Q: What does r2SCAN+rVV10 give for Np2Te3 (space group R-3m)?
A: The largest atomic moment is 3.80 μB, the magnetisation is 0.00 T and the lead of parallel spins over the best other order is -11 meV per magnetic atom.

Task: estimate the r2SCAN meta-GGA result for zinc cobalt selenide (Zn$_7$CoSe$_8$) (space group F$\bar{4}$3m, cubic).
Answer: largest atomic moment 2.39 μB, magnetisation 0.00 T and lead of parallel spins over the best other order -23 meV per magnetic atom

Task: estimate the r2SCAN meta-GGA result for Rh2TiSn (space group Fm-3m) (remark: the magnetic order is undecided).
Answer: largest atomic moment 0.35 μB, magnetisation 0.18 T, size of the spin polarisation at Fermi level 2 % and lead of parallel spins over the best other order 3 meV per magnetic atom

Q: What does r2SCAN meta-GGA give for cobalt technetium nitride (CoTcN$_2$) (space group P$\bar{6}$m2, hexagonal) (remark: the magnetic order is undecided)?
A: The largest atomic moment is 1.21 μB and the magnetisation is 0.00 T.

Task: estimate the r2SCAN meta-GGA result for fcc cobalt.
Answer: largest atomic moment 1.95 μB, magnetisation 1.98 T, size of the spin polarisation at Fermi level 59 % and lead of parallel spins over the best other order 267 meV per magnetic atom
As measured, it has a saturation magnetisation of 1.759 T (γ). As measured, Co (cubic close-packed (fcc), nanocrystalline, Fm-3m) has an ordered moment of 1.8 μB (film, 21.6 nm, for Co, 300 K, SQUID magnetometry).

Q: What does r2SCAN meta-GGA give for intermetallic Ni$_2$PdPt$_6$ (space group P$\bar{3}$1m, trigonal)?
A: The largest atomic moment is 1.24 μB, the magnetisation is 0.00 T, the size of the spin polarisation at Fermi level is 0.00 % and the lead of parallel spins over the best other order is -22 meV per magnetic atom.

Task: estimate the r2SCAN meta-GGA result for intermetallic MgFe$_{17}$Zn$_8$ (space group P4/m, tetragonal).
Answer: largest atomic moment 2.90 μB, magnetisation 1.61 T, size of the spin polarisation at Fermi level 42 % and lead of parallel spins over the best other order 55 meV per magnetic atom

Q: What does r2SCAN meta-GGA give for titanium vanadium nitride (Ti$_2$VN$_3$) (space group P6$_3$/mmc, hexagonal) (remark: the magnetic order is undecided)?
A: The largest atomic moment is 0.51 μB, the magnetisation is 0.00 T, the size of the spin polarisation at Fermi level is 0.00 % and the lead of parallel spins over the best other order is -2 meV per magnetic atom.

Q: What does r2SCAN meta-GGA give for manganese iron germanide (Mn$_3$Fe$_3$Ge$_2$) (space group P$\bar{6}$m2, hexagonal)?
A: The largest atomic moment is 3.55 μB, the magnetisation is 1.19 T, the size of the spin polarisation at Fermi level is 27 % and the lead of parallel spins over the best other order is -11 meV per magnetic atom.

Task: estimate the r2SCAN+U+rVV10 result for Cu15O16 (space group P-1).
Answer: largest atomic moment 0.63 μB, magnetisation 0.00 T, size of the spin polarisation at Fermi level 0.00 % and lead of parallel spins over the best other order -33 meV per magnetic atom

Task: estimate the r2SCAN meta-GGA result for intermetallic V$_2$W$_3$Sn (space group P4/nmm, tetragonal) (remark: the magnetic order is undecided).
Answer: largest atomic moment 1.29 μB, magnetisation 0.00 T, size of the spin polarisation at Fermi level 0.00 % and lead of parallel spins over the best other order -3 meV per magnetic atom

Q: What does r2SCAN meta-GGA give for lithium vanadium oxide (LiV$_6$O$_7$) (space group R$\bar{3}$m, rhombohedral)?
A: The largest atomic moment is 2.07 μB, the magnetisation is 0.00 T, the size of the spin polarisation at Fermi level is 0.00 % and the lead of parallel spins over the best other order is -321 meV per magnetic atom.